YInO3 (space group Pna21)
functional: PBEsol0
calculated band gap: 4.86 eV
lab value: YInO3 (P63cm): band gap = 3.8 eV (powder, diffuse reflectance edge)

Ge7S5SeTe (space group R3m)
functional: GGA-PBEsol
average volume per atom: 20.6 Å3/atom

HgPb2ICl3 (space group Cm)
functional: r²SCAN
calculated band gap: 2.10 eV

Sr2Ni2Si5Ge (space group Amm2), under 4 GPa pressure
functional: BEEF-vdW
calculated band gap: 0.00 eV

In3Al2As2P3 (space group Imm2)
functional: PET-OMAD-S+D3(BJ) (machine-learned potential)
Tr(κL)/3 at 300 K: 13.06 W/(m·K)
average lattice thermal conductivity of the isotopically pure crystal at 300 K: 13.08 W/(m·K)

Mg2Rh3In (space group Cmmm)
functional: GGA-PBEsol
lowest ω_opt(Γ) (< 0 if imaginary): 79.40 cm^-1

HfZr4S3Se7 (space group P3m1)
functional: r²SCAN
remark: doubtful: it includes the strain energy of another functional's geometry
formation energy: -1.64 eV per atom

MgCuP (space group F-43m)
functional: AM05
calculated band gap: 0.70 eV

BaCaBiTaO6 (space group Cm)
functional: HSE
remark: without LO-TO splitting
top zone-centre optical mode: 776 cm^-1

Ge3N4 (space group P31c), (11-20) biaxial strain, ε∥ = +3.6%, ε⊥ = 0
functional: r²SCAN
calculated Eg^dir: 2.091 eV

Sr2NiAl (space group R3m)
functional: HISS+SOC
average volume per atom: 32.7 Å3/atom

LuTi2Mn3 (space group P4/mmm)
functional: r²SCAN+SOC
remark: doubtful
calculated band gap: 0.00 eV

IrCu8 (space group I4/mmm)
functional: LDA
electronic density of states near the Fermi level (within about 0.2 eV): 0.457 states/eV per atom

La2AgC (space group R-3m)
functional: HSE
calculated band gap: 0.00 eV

Nb2MoPt (space group P4/mmm), with the lattice vectors of Nb2MoCu
functional: r²SCAN-L
electronic density of states near the Fermi level (within about 0.2 eV): 0.932 states/eV per atom
mean Fermi speed: 3.801 10⁵ m/s

Ag2CaSrCl6 (space group R3)
functional: HSE06+BSE
lowest direct exciton binding energy: 0.926 eV
refractive index at λ = 589 nm from the Bethe–Salpeter equation: 1.869

TiNiIrSn (space group I-4m2)
functional: GGA-PBEsol
remark: doubtful: the average over energy may be far from the value at the Fermi level itself, and can even change the other way
electronic density of states near the Fermi level (within about 0.2 eV): 0.600 states/eV per atom
mean Fermi speed: 1.561 10⁵ m/s
spin polarization ratio near the Fermi energy: 5.70 %

D022-Mn3Ga, uniaxial [001] strain of -1%
functional: r²SCAN+rVV10
net magnetization: 0.49 μB per atom
lab value: unstrained Mn3Ga (tetragonal D0_22, I4/mmm): saturation moment per atom = 0.25 μB (approximate value)

Mg5S3SeTe (space group Imm2), under +2.25% shear between [100] and [010]
functional: HSE
calculated Eg^dir: 2.811 eV
strain energy Es: 0.486 meV per atom
shearing stress: 0.273 GPa

BeZn5S6 (space group P3m1)
functional: GGA-PBEsol
remark: doubtful
Tr(κL)/3 at 300 K: 22.48 W/(m·K)
κL (⊥ c, 300 K): 24.45 W/(m·K)
average lattice thermal conductivity of the isotopically pure crystal at 300 K: 24.40 W/(m·K)

Li2Al2Se3Te (space group C2)
functional: r²SCAN
remark: without LO-TO splitting
top zone-centre optical mode: 376 cm^-1

BaCa2O3 (space group Immm)
functional: GGA-PBEsol
compression modulus: 86 GPa

Mg4AlSn (space group P4/mmm)
functional: GGA-PBEsol
electronic density of states near the Fermi level (within about 0.2 eV): 0.339 states/eV per atom
Hill shear modulus: 23.57 GPa
aggregate Young's modulus Y (VRH): 59.63 GPa
C11: 72.72 GPa
C12: 22.48 GPa
C13: 30.55 GPa

B19 WIr (space group Pmma), (100)-plane biaxial strain: -0.75%
functional: r²SCAN
average volume per atom: 14.7 Å3/atom
lab value: unstrained WIr (Pmma): volume = 14.78 Å³/atom (diffraction)

Cu4Sn (space group I4/m), (001)-plane biaxial strain: +1.6%
functional: r²SCAN
remark: doubtful
strain energy Es: 1.725 meV per atom

AgIn2 (space group P63/mmc)
functional: MACE-MPA-0 (machine-learned potential)
average volume per atom: 23.4 Å3/atom
lab value: AgIn2 (I4/mcm): volume = 22.17 Å³/atom (diffraction)

baddeleyite-type TiO2 (space group P21/c)
functional: CHGNet 0.3.0 (machine-learned potential)
lowest ω_opt(Γ) (< 0 if imaginary): 120.1 cm^-1

Ti2Pt2GePb (space group R3m)
functional: LDA
remark: doubtful
orientationally averaged electronic relative permittivity εr,∞: 21.72
isotropically averaged refractive index n(λ → ∞): 4.661

NaLi2BiCl6 (space group R3)
functional: WC
remark: without LO-TO splitting
top zone-centre optical mode: 294 cm^-1

NbCoNiSi2 (space group I-4m2)
functional: r²SCAN+rVV10
remark: doubtful: it includes the strain energy of another functional's geometry
formation energy: -0.56 eV per atom

CoB2 (space group P63/mmc), with the lattice vectors of RuB2
functional: PET-MAD-S 1.6 (machine-learned potential)
remark: without LO-TO splitting
top zone-centre optical mode: 600 cm^-1

HfTa2O4 (space group I41/amd)
functional: rVV10
remark: doubtful
electronic density of states near the Fermi level (within about 0.4 eV): 0.349 states/eV per atom